Formula, Space group, Case, Theory, Result, experiment
ScInTe2H2, Pmm2, -, DFT-PBEsol, atomic volume 18.7 A^3/atom, -
intermetallic Na4MgAg, I422, -, PET-OMAD-S (machine-learned potential), Hill shear modulus 5.47 GPa; Young's modulus (Voigt–Reuss–Hill average) 14.59 GPa; elastic stiffness c11 17.04 GPa; elastic stiffness c12 13.91 GPa; elastic stiffness c13 9.43 GPa; elastic stiffness c33 36.15 GPa, -
Tl4CoO3 (thallium cobalt oxide), C2/c, -, PBE+U, unit-cell parameter a 13.75 Å; unit-cell parameter b 6.209 Å; length of lattice vector c 10.05 Å; β (conventional cell) 115.0 °, -
ZrSnSe4 (zirconium tin selenide), -, atomically thin sheet, PBE+rVV10L, calculated VBM–CBM gap 0.00 eV, -
KNaAl2Te4, I422, -1.5% uniaxial strain along [001], PET-OMAD-S (machine-learned potential), atomic volume 29.3 A^3/atom, -
PbSi4CGe4, Imm2, +2% biaxial strain in the (001) plane, DFT (LDA), density of states N(E) averaged over approximately E_F ± 0.2 eV 0.131 states/eV per atom; elastic strain energy 6.139 meV per atom; mean in-plane stress σ_∥ (positive = tensile) 2.499 GPa, -
PbCdSe2 (lead cadmium selenide), R3m, -, GLLB-SC, hole eff. mass (directional harmonic avg.) 0.706 mₑ, -
LaCrGe3 (lanthanum chromium germanide), P63/mmc, +3% uniaxial strain along [11-20], DFT-PBEsol, density of states N(E) averaged over approximately E_F ± 0.2 eV 0.393 states/eV per atom; spin polarisation near the Fermi level -35.26 %; maximum local spin moment 1.506 μB, "unstrained LaCrGe3 (hexagonal perovskite, P63/mmc): ordered moment = 1.4 μB (for Cr, 5 K, neutron powder diffraction)"